Computed values

According to DFT-PBE, ordered YTa0.5Nb0.5O4 [P2, monoclinic] has a lattice constant a of 5.143 Å, a lattice constant b of 5.505 Å, a lattice constant c of 5.335 Å, a density of 6.412 g/cm³, a mean distance to the nearest neighbour of 1.985 Å and a β of the conventional cell of 96.34 °.
At the DFT-PBEsol level, CaZn2Sb2 [I4/mmm, tetragonal] (4 GPa) shows a lattice constant a of 4.003 Å, a lattice constant c of 13.95 Å, a density of 6.156 g/cm³, a mean distance to the nearest neighbour of 2.819 Å and a mean distance from the Zn site to its 8 nearest neighbours of 2.766 Å.
At the DFT-PBE level, gadolinium copper oxide [I4/mmm, tetragonal] (-1% [001] uniaxial strain) shows a lattice constant a of 3.918 Å, a lattice constant c of 11.85 Å, a density of 8.070 g/cm³, a mean distance to the nearest neighbour of 2.145 Å, a shortest distance from Cu to its first shell of neighbours of 1.959 Å and a longest distance from Cu to its first shell of neighbours of 1.959 Å. Measurements on unstrained Gd2CuO4 (tetragonal, I4/mmm) find a = 3.89, c = 11.85 Å.
At the DFT-r2SCAN level, chalcopyrite zinc germanium diphosphide ((001) biaxial strain, ε = -3%) shows a lattice constant a of 5.279 Å, a lattice constant c of 11.01 Å, a density of 4.329 g/cm³, a mean distance to the nearest neighbour of 2.316 Å, a shortest distance from P to its first shell of neighbours of 2.313 Å and a longest distance from P to its first shell of neighbours of 2.325 Å. As measured, unstrained ZnGeP2 (CuFeS2 type, I-42d) has a = 5.46, c = 10.75 Å. As measured, unstrained ZnGeP2 (chalcopyrite, I-42d) has a density of 4.17 g/cm³.
According to PBE+D3(BJ), 3R-MoS2 [R3m] (+1.2% uniaxial strain along [11-20]) has a lattice constant a of 3.155 Å, a lattice constant c of 17.92 Å, a density of 5.127 g/cm³, a mean distance to the nearest neighbour of 2.395 Å, a shortest distance from S to its first shell of neighbours of 2.395 Å and a longest distance from S to its first shell of neighbours of 2.406 Å. As measured, unstrained MoS2 (3R, R3m) has a = 3.163, c = 18.37 Å (single crystal) and a density of 5.0098 g/cm³ (single crystal).
According to PBE+D3(BJ), Ga2Se2Te [R3m, rhombohedral] has a lattice constant a of 3.757 Å, a lattice constant c of 28.14 Å, a density of 6.153 g/cm³ and a mean distance to the nearest neighbour of 2.629 Å.
According to PBE+D3(BJ), trigonal Se [P3221] (+0.5% biaxial strain in the (0001) plane) has a lattice constant a of 4.082 Å, a lattice constant c of 5.119 Å, a density of 5.324 g/cm³, a mean distance to the nearest neighbour of 2.442 Å, a shortest distance from Se to its first shell of neighbours of 2.442 Å and a longest distance from Se to its first shell of neighbours of 2.442 Å. In experiments on unstrained Se (P3121), a = 4.36, c = 4.95 Å (298 K, crystalline). In experiments on unstrained Se (α, blue, hexagonal, P3121), the density is 4.79 g/cm³ (293 K).
According to DFT-r2SCAN, TiTaSi4 [F222] has a lattice constant a of 4.787 Å, a lattice constant b of 8.300 Å, a lattice constant c of 8.588 Å, a density of 6.641 g/cm³, a mean distance to the nearest neighbour of 2.535 Å and a shortest distance from Si to its first shell of neighbours of 2.514 Å.
According to DFT (LDA), Be2Hf2AlSb [P-6m2, hexagonal] ((0001) biaxial strain, ε = -0.8%) has a lattice constant a of 3.885 Å, a lattice constant c of 7.118 Å, a density of 9.349 g/cm³, a mean distance to the nearest neighbour of 2.434 Å, a shortest distance from Hf to its first shell of neighbours of 2.816 Å and a longest distance from Hf to its first shell of neighbours of 2.911 Å.
According to DFT-PBEsol, wurtzite aluminium nitride has a lattice constant a of 3.114 Å, a lattice constant c of 4.984 Å, a density of 3.253 g/cm³ and a mean distance to the nearest neighbour of 1.892 Å. When it is measured, a = 3.112, c = 4.98 Å and the density is 3.26 g/cm³ (point group 6mm).
According to PBE+U, lutetium chromite [Pnma, orthorhombic] has a lattice constant a of 5.542 Å, a lattice constant b of 7.574 Å and a lattice constant c of 5.213 Å. In experiments on LuCrO3 (Pnma), a = 5.502, b = 7.481, c = 5.179 Å (orthorhombic perovskite (GdFeO3 type), 295 K, Pnma setting, neutron powder diffraction, on the paper's own axes).
At the DFT-PBEsol level, NbRuCoAl [P4mm, tetragonal] (+1% [001] uniaxial strain) shows a lattice constant a of 3.050 Å, a lattice constant c of 5.868 Å, a density of 8.517 g/cm³, a mean distance to the nearest neighbour of 2.585 Å, a shortest distance from Ru to its first shell of neighbours of 2.610 Å and a longest distance from Ru to its first shell of neighbours of 3.050 Å.
At the PBE+U level, MnNi2V3O9 [Cmc2_1, orthorhombic] shows a lattice constant a of 9.682 Å, a lattice constant b of 5.926 Å and a lattice constant c of 11.06 Å.
At the DFT-PBEsol level, ordered Mg0.25Cd0.5Zn0.25O [Pm, monoclinic] shows a lattice constant a of 5.278 Å, a lattice constant b of 3.408 Å, a lattice constant c of 6.129 Å, a density of 5.701 g/cm³, a mean distance to the nearest neighbour of 2.023 Å and a β of the conventional cell of 90.04 °.
According to DFT-PBE, B2 CoFe has a lattice constant a of 2.842 Å, a density of 8.300 g/cm³ and a mean distance to the nearest neighbour of 2.462 Å. In experiments on CoFe (Pm-3m), a = 2.857 Å (CsCl type) and the density is 8.2 g/cm³ (wairauite).
At the PBE+U level, ScV3FeO8 [Cmc2_1, orthorhombic] shows a lattice constant a of 5.991 Å, a lattice constant b of 10.38 Å and a lattice constant c of 9.643 Å.
According to DFT-PBE, HfZr4C2N3 [R-3m, rhombohedral] has a lattice constant a of 3.278 Å, a lattice constant c of 40.12 Å, a density of 8.132 g/cm³ and a mean distance to the nearest neighbour of 2.295 Å.
According to DFT-PBEsol, LiGeTaO5 [C2/c, monoclinic] has a lattice constant a of 7.609 Å, a lattice constant b of 8.121 Å, a lattice constant c of 7.505 Å, a density of 5.608 g/cm³, a mean distance to the nearest neighbour of 1.829 Å and a β of the conventional cell of 119.6 °. In the lab, it shows a = 7.589, b = 8.13, c = 7.509 Å (diffraction structure determination, on the paper's own axes).
At the DFT-r2SCAN level, famatinite Cu3SbS4 shows a lattice constant a of 5.370 Å, a lattice constant c of 10.74 Å, a density of 4.724 g/cm³, a mean distance to the nearest neighbour of 2.307 Å, a shortest distance from S to its first shell of neighbours of 2.287 Å and a longest distance from S to its first shell of neighbours of 2.439 Å. Experiment gives it a = 5.38 Å (298 K) and a density of 4.635 g/cm³ (famatinite, 300 K).
According to PBE+D3(BJ), CdSnO2 [P4mm, tetragonal] (remark: doubtful) has a lattice constant a of 3.935 Å.
At the rev-vdW-DF2 level, Cr4OS3Cl4 [Pmm2, orthorhombic] shows a lattice constant a of 3.343 Å, a lattice constant b of 4.613 Å, a lattice constant c of 14.77 Å, a density of 3.368 g/cm³ and a mean distance to the nearest neighbour of 2.295 Å.
According to DFT-PBE, Mn2FeCoP2 [Pmc21] has a lattice constant a of 3.496 Å, a lattice constant b of 6.662 Å and a lattice constant c of 5.807 Å.
At the DFT-PBEsol level, CrMnPAs [P3m1, trigonal] shows a lattice constant a of 3.418 Å, a lattice constant c of 5.406 Å, a density of 6.460 g/cm³ and a mean distance to the nearest neighbour of 2.366 Å.
According to DFT-PBEsol, RuIrGeSi [P4mm] (-0.5% biaxial strain in the (001) plane) has a lattice constant a of 2.885 Å, a lattice constant c of 6.404 Å, a density of 12.28 g/cm³, a mean distance to the nearest neighbour of 2.533 Å, a shortest distance from Ru to its first shell of neighbours of 2.481 Å and a longest distance from Ru to its first shell of neighbours of 2.916 Å.
According to DFT-r2SCAN, PbIn2O4 [Ama2, orthorhombic] has a lattice constant a of 8.833 Å, a lattice constant b of 10.24 Å, a lattice constant c of 5.729 Å, a density of 6.417 g/cm³, a mean distance to the nearest neighbour of 2.080 Å and a shortest distance from In to its first shell of neighbours of 2.042 Å.
According to PBE+D3(BJ), In2SeS [R3m] has a lattice constant a of 3.960 Å, a lattice constant c of 24.54 Å, a density of 5.094 g/cm³, a mean distance to the nearest neighbour of 2.598 Å, a shortest distance from Se to its first shell of neighbours of 2.641 Å and a longest distance from Se to its first shell of neighbours of 2.641 Å.
According to DFT-PBEsol, CdTe5 [Pmna, orthorhombic] has a lattice constant a of 7.865 Å, a lattice constant b of 6.090 Å, a lattice constant c of 7.700 Å, a density of 6.758 g/cm³ and a mean distance to the nearest neighbour of 2.995 Å.
According to DFT-PBEsol, MgZnW2O8 [P2] has a lattice constant a of 4.683 Å, a lattice constant b of 5.698 Å, a lattice constant c of 4.922 Å, a density of 7.401 g/cm³, a mean distance to the nearest neighbour of 1.879 Å and a β of the conventional cell of 90.47 °.
At the DFT-PBE level, B31 nickel monosilicide shows a lattice constant a of 5.143 Å, a lattice constant b of 3.391 Å, a lattice constant c of 5.602 Å, a density of 5.899 g/cm³, a mean distance to the nearest neighbour of 2.287 Å and a shortest distance from Ni to its first shell of neighbours of 2.287 Å. Experimentally, NiSi (Pnma) has a = 5.175, b = 3.332, c = 5.609 Å (diffraction, on the paper's own axes) and a density of 5.86 g/cm³ (B31 (MnP type)).
According to PBE+U, Pb2FeTa6O18 [Cm, monoclinic] has a lattice constant a of 9.889 Å, a lattice constant b of 10.72 Å, a lattice constant c of 7.271 Å and a β of the conventional cell of 97.10 °.
According to DFT (LDA), Cu2NCl [C2] has a lattice constant a of 4.291 Å, a lattice constant b of 4.291 Å, a lattice constant c of 5.887 Å, a density of 5.427 g/cm³, a mean distance to the nearest neighbour of 2.001 Å and a β of the conventional cell of 94.66 °.
At the DFT-PBEsol level, ordered Hf0.5Zr0.5O2 [R-3m, rhombohedral] (8 GPa) shows a lattice constant a of 3.537 Å, a lattice constant c of 17.33 Å, a density of 8.850 g/cm³, a mean distance to the nearest neighbour of 2.162 Å, a shortest distance from O to its first shell of neighbours of 2.158 Å and a longest distance from O to its first shell of neighbours of 2.175 Å.